First-principles data

With HSEsol, we obtain for Cd2Zn2TeSe3 in C2 a low-frequency dielectric constant of 9.6.
With r2SCAN, we obtain for Au3GaPd4 in I4/mmm, No. 139 an incompressibility of 167 GPa.
With r2SCAN+rVV10, we obtain for Hg2CdS3 in Cmc21 a mean atomic volume of 25.4 Å³ per atom.
With r2SCAN, we obtain for CsCl-type AgLi in Pm-3m, No. 221 an incompressibility of 47 GPa.
With r2SCAN, we obtain for Hf7N8 (11-2) in P-1, No. 2 a surface energy γ of 1.59 J m-2.
With RPBE, we obtain for GePd4Sb (012) in Pnma, No. 62 an E_vac − EF of 4.36 eV.
Calculations on the Au interstitial in Al2O7Si2 in C2/c, No. 15 with r2SCAN, against HSE06's band edges yield an EC − ED of 2.88 eV, a deepest defect level measured from the nearest band edge of 2.88 eV and an acceptor energy level EA measured from the top of the valence band of 4.31 eV.
With the study of a defect in HSE06 (with r2SCAN+rVV10's lattice and size correction), we obtain for a Sb-on-Se antisite defect in orthorhombic BiSbSe3 in Pnma, No. 62 a donor level below the CBM (HSE06) of 0.73 eV, a HSE06 defect acceptor level above the VBM of 0.70 eV and a depth of the deepest CTL from the closest band edge (HSE06 hybrid functional) of 0.70 eV.
With r2SCAN+rVV10, we obtain for ordered Cs0.25K0.75 in P6_3/mmc, No. 194 a calculated band-gap energy of 0.00 eV.
With r2SCAN, we obtain for CdCu2S3SeSn in Cm, No. 8 an incompressibility of 69 GPa.
Calculations on CoFe4O8Zn (100) in F-43m, No. 216 with r2SCAN+U yield an energy change upon H2O adsorption on a metal or metalloid ion of -1.26 eV, an energy change upon NH3 adsorption on a metal or metalloid ion of -1.31 eV and a ΔΔE_ads(H2O − NH3) at a metal/metalloid ion site of 0.05 eV.
With r2SCAN (on a learned potential's structures, which DFT didn't relax again where its forces were small, with any size correction from that potential's own relaxations), we obtain for CaNb3O6 in Immm, No. 71 (ion: Cu, by: interstitial, directions: 1) a copper interstitial migration energy along the most favorable pathway of 2.829 eV.
Calculations on BaAg2SiS4 in I-42m with HSE06 yield a calculated direct band gap of 2.58 eV and a calculated SOC-corrected band gap of 2.01 eV. Experimentally, BaAg2SiS4 (I-42m) has a smallest direct gap of 2.7 eV (powder, diffuse reflectance) and a band gap of 2.2 eV (tetragonal).
Calculations on silver metaniobate in C2/m, No. 12 with r2SCAN+rVV10 yield a magnetization M of 0.00 μ_B/atom.
Calculations on PrNiSb in P63/mmc with r2SCAN yield a formation energy of -0.92 eV atom⁻¹.
Calculations on RbTiNbO5 in Pnma with r2SCAN yield a rigidity modulus of 40 GPa and a Young's modulus of elasticity of 103 GPa.